Simulation summary

Rb2FCl (R-3m, No. 166) by DFT-r2SCAN => lowest optical phonon at the zone centre (negative if imaginary) 69.34 cm⁻¹
TaB2 (I41/amd) by DFT-PBEsol => lowest optical phonon at the zone centre (negative if imaginary) 148.3 cm⁻¹, resistivity from phonons at 300 K (in the basal plane) 8.064 μΩ cm, resistivity from phonons at 300 K (along c) 8.829 μΩ cm, electron-phonon coupling constant λ 0.688, electrons' mean free path at 300 K 7.630 nm; vs lab value: TaB2 (P6/mmm): resistivity 14 μΩ cm (295 K, handbook value); TaB2 (hexagonal, P6/mmm): resistivity 37.4 μΩ cm
Cu2ZnCl4 (P-42m, No. 111) by AM05 => lowest optical phonon at the zone centre (negative if imaginary) 48.92 cm⁻¹
SbNS2Cl6 (Immm), at 0.5 GPa by HSE06+D3 => lowest optical phonon at the zone centre (negative if imaginary) 10.57 cm⁻¹
BaRh2As (R-3m, No. 166), at the lattice parameters of BaRh2Sb by DFT-r2SCAN => lowest optical phonon at the zone centre (negative if imaginary) 40.54 cm⁻¹
Zr5Ru3 (P4/mmm, No. 123) by MACE-MPA-0 (machine-learned potential) => lowest optical phonon at the zone centre (negative if imaginary) 51.52 cm⁻¹
ordered Ga0.5Al0.5As (P3m1, No. 156), +1.5% equibiaxial strain in (0001) by DFT-PBEsol => lowest optical phonon at the zone centre (negative if imaginary) 61.29 cm⁻¹, mean lattice thermal conductivity at 300 K 32.68 W/(m K), lattice thermal conductivity across the c axis at 300 K 34.63 W/(m K), mean lattice thermal conductivity at 300 K with a single isotope of each element 33.13 W/(m K); vs lab value: unstrained Ga0.5Al0.5As (alloy, F-43m): thermal conductivity 11 W/(m K) (alloy)
BaCuO2 (Cmcm) by MACE-MPA-0 (machine-learned potential) => lowest optical phonon at the zone centre (negative if imaginary) 72.29 cm⁻¹